Computed values

Q: What does LAK give for CdZr₂Mo in P4/mmm?
A: The V/N is 21.6 A^3/atom.

Q: What does HSE06+D3 give for Hf₂SnS₂Se₄ in P3m1 (at 3 GPa)?
A: The V/N is 22.6 A^3/atom.

Task: estimate the LDA result for C₁₂H₉NOS₂ in P2₁/c.
Answer: V/N 9.7 A^3/atom
In the lab, C12H9NOS2 (P21/c) shows a volume of 11.04 Å³/atom (100 K, diffraction).

Q: What does PBEsol give for cubic SrSnO₃ in Pm3̄m?
A: The V/N is 13.3 A^3/atom.
Experimentally, SrSnO3 (Pnma) has a volume of 13.13 Å³/atom (diffraction).

Q: What does MACE-MPA-0 (machine-learned potential) give for PdNi₂InSb in P3m1 (+1% biaxial strain in the (0001) plane)?
A: The V/N is 17.1 A^3/atom.

Q: What does r²SCAN give for Li₁₂As₂BiP in Imm2 (-2.4% uniaxial strain along [010])?
A: The V/N is 16.3 A^3/atom.

Q: What does HISS give for SrEu4Mg in P4/mmm?
A: The V/N is 47.8 A^3/atom.

Q: What does r²SCAN give for Ag3Cd in Pm-3m?
A: The V/N is 18.0 A^3/atom.

Task: estimate the MACE-MPA-0 (machine-learned potential) result for In5AlN3Sb3 in Amm2.
Answer: V/N 21.8 A^3/atom

Task: estimate the optB88-vdW result for CdZnTe2 in R3m.
Answer: V/N 33.0 A^3/atom

Task: estimate the GFN1-xTB (tight binding) result for ZrSe₃ in P2₁/m (+3% biaxial strain in the (001) plane).
Answer: V/N 22.8 A^3/atom
Measurements on unstrained ZrSe3 (P21/m) find a volume of 23.74 Å³/atom (diffraction).

Task: estimate the MACE-MPA-0 (machine-learned potential) result for Hf6PbAs2 in P3.
Answer: V/N 20.3 A^3/atom